- Rb3AsSe3 (space group P213): HSE06 calculated min. direct gap 2.99 eV
- cubic NaCa$_{3}$SiS$_{3}$ (space group I$\bar{4}$3m): HSE06 calculated min. direct gap 2.60 eV
- rhombohedral Tm$_{2}$Te$_{2}$Se (space group R$\bar{3}$m): HSE06 (remark: 4f levels left out) calculated min. direct gap 2.18 eV, calculated E$_{g}$^SOC 1.21 eV
- monoclinic CsMgScSe$_{2}$S (space group P2$_{1}$/m): HSE06 calculated min. direct gap 2.80 eV, calculated E$_{g}$^SOC 2.73 eV
- Sr2SnO4 (space group P42/ncm): HSE06 calculated min. direct gap 4.64 eV, calculated E$_{g}$^SOC 4.64 eV, mass per unit volume 5.73 g/cm3, ΔE vs. competing phases -13 meV per atom [experiment: Sr2SnO4 (Cmce): optical gap 4.6 eV (roughly, at an unstated temperature, by optical absorption)]
- famatinite-type InGa$_{3}$N$_{4}$: HSE06 calculated min. direct gap 2.14 eV, calculated E$_{g}$^SOC 2.13 eV [experiment: InGa3N4 (alloy, P63mc): band gap 2.55 eV (film, 105 nm, 295 K, optical transmission)]
- WBSeS2 (space group R3m): HSE06+D3 calculated min. direct gap 2.28 eV, calculated E$_{g}$^SOC 1.30 eV, mass per unit volume 6.95 g/cm3, ΔE vs. competing phases 33 meV per atom
- RbAlTe2 (space group I4/mcm): HSE06 calculated min. direct gap 2.74 eV, calculated E$_{g}$^SOC 2.35 eV
- monoclinic Rb$_{4}$NaCuO$_{3}$ (space group C2/m): HSE06 calculated min. direct gap 2.24 eV, calculated E$_{g}$^SOC 2.10 eV
- AgCuReCl6 (space group P21): HSE06 calculated min. direct gap 2.33 eV, calculated E$_{g}$^SOC 2.17 eV
- Mg14Cd10Zn3Se26 (space group R3m): HSE06 calculated min. direct gap 2.27 eV
- triclinic K$_{2}$Os$_{2}$O$_{9}$ (space group P$\bar{1}$): HSE06 calculated min. direct gap 2.70 eV